Calculations on PtFe5 in Cmmm with PBE yield an E_form of -0.05 eV/atom.
Calculations on ordered Mo0.375W0.625N in Cm with revPBE (remark: doubtful: it includes the strain energy of another functional's geometry) yield an E_form of -0.14 eV/atom.
With r²SCAN+D3(BJ), we obtain for Cd2Hg2S3Te in P3m1 (remark: doubtful: it includes the strain energy of another functional's geometry) an E_form of -0.45 eV/atom.
When GeO2 (P42/mnm) is measured, the formation enthalpy is -580.1 kJ/mol (298.15 K). With PBEsol, we obtain for rutile GeO2 in P42/mnm (remark: doubtful: it includes the strain energy of another functional's geometry) an E_form of -1.78 eV/atom.